Simulation summary

Compound; Symmetry; Functional; Volume [Å³ per atom]; experimental value
C3N2S6; P1, No. 1; r²SCAN+D4; 19; -
NaTi2Cl6; C2/m; r²SCAN+U+rVV10; 23; -
LiFeSe4O10; Pnc2; r²SCAN+U; 13; -
Rb2PtP2; Cmcm, No. 63; r2SCAN; 29; -
Tl3Mn4F13; I4/mmm, No. 139; r2SCAN; 14; -
RbCuCl3; C2/c, No. 15; r2SCAN; 26; RbCuCl3 (Pbcn): volume 25.63 Å³/atom (diffraction)
LiReO4; P31c, No. 159; r²SCAN+rVV10; 22; LiReO4 (P-1): volume 14.47 Å³/atom (diffraction)
Li3NbO4; Pnma, No. 62; HSE06; 12; Li3NbO4 (C2/m): volume 9.48 Å³/atom (300 K, diffraction)
Ca2LaSbO6; P21/c, No. 14; r2SCAN; 14; -
NiFeTe2; P-3m1, No. 164; r2SCAN; 20; -
Mg3Zr2N3; I4/mmm; r2SCAN; 14; -
NaBi(SeO4)2; C2/m, No. 12; HSE06; 16; -